* NiCu7 [No. 225], -1% biaxial strain in the (001) plane: PET-OMat-S (machine-learned potential) V/N 11.5 Å^3/atom
* Pt4Si3Ge [No. 6], +3% biaxial strain in the (001) plane: PBE V/N 16.2 Å^3/atom
* half-Heusler TiPtSn, -3% biaxial strain in the (001) plane: CHGNet 0.3.0 (machine-learned potential) V/N 19.9 Å^3/atom; vs expt.: unstrained TiPtSn (F-43m): volume 19.48 Å³/atom (diffraction)
* zinc-blende GaSb [F-43m]: PET-OMat-S (machine-learned potential) V/N 30.0 Å^3/atom
* Ta6GaPb [No. 200]: PET-OMat-S (machine-learned potential) V/N 18.5 Å^3/atom
* Ga5AlN4P2 [No. 8]: MACE-MPA-0 (machine-learned potential) V/N 14.2 Å^3/atom
* wurtzite gallium mononitride [No. 186]: CHGNet 0.3.0 (machine-learned potential) V/N 11.7 Å^3/atom; vs expt.: volume 11.52 Å³/atom (diffraction)
* LiCl [P63mc]: PBEsol V/N 20.1 Å^3/atom; vs expt.: LiCl (Fm-3m): volume 17.00 Å³/atom (diffraction)
* Cu2PF [P-4m2]: PBE+D3(BJ) (remark: doubtful: it relaxed to a cell whose proportions differ from the given one's by over 8%) V/N 13.6 Å^3/atom
* hexagonal close-packed yttrium: r2SCAN V/N 33.5 Å^3/atom; vs expt.: volume 33.79 Å³/atom (diffraction)
* Sn5S2Se3 [No. 166], -2% uniaxial strain along [100]: CHGNet 0.3.0 (machine-learned potential) V/N 26.6 Å^3/atom
* HfTi3N2 [No. 31], -1.2% biaxial strain in the (001) plane: PET-OMAD-S (machine-learned potential) V/N 12.7 Å^3/atom
* CdHgSeTe [No. 25], -1% biaxial strain in the (001) plane: Stillinger-Weber (force field) V/N 30.5 Å^3/atom
* Si5C4Ge [I-4], +0.5% biaxial strain in the (001) plane: PET-OMAD-S+D3(BJ) (machine-learned potential) V/N 11.8 Å^3/atom
* InSn [No. 221]: PBE V/N 27.9 Å^3/atom
* HfTi4N5 [No. 71]: GFN1-xTB (tight binding) V/N 9.3 Å^3/atom
* Hf2ZrTiO8 [No. 111]: MACE-MPA-0 (machine-learned potential) V/N 11.0 Å^3/atom
* NbWSe4 [P-6m2], -3.6% biaxial strain in the (0001) plane: PBE+D3(BJ) V/N 19.3 Å^3/atom
* Hf3V2N5 [No. 166], +1% biaxial strain in the (0001) plane: PBEsol V/N 10.3 Å^3/atom
* Sc2In2AlN5 [No. 160]: PBE V/N 11.6 Å^3/atom
* Si2GeN4 [P21/m], -1.2% biaxial strain in the (100) plane: GFN1-xTB (tight binding) V/N 11.7 Å^3/atom
* indium monobismuthide (InBi) [No. 129]: revPBE V/N 31.7 Å^3/atom; vs expt.: volume 29.88 Å³/atom (diffraction)
* ZnV2O6 [C2], at 5 GPa: PBEsol V/N 10.4 Å^3/atom; vs expt.: ZnV2O6 (C2) at ambient pressure: volume 11.07 Å³/atom (diffraction)
* In7P6As [No. 44]: GFN1-xTB (tight binding) V/N 26.8 Å^3/atom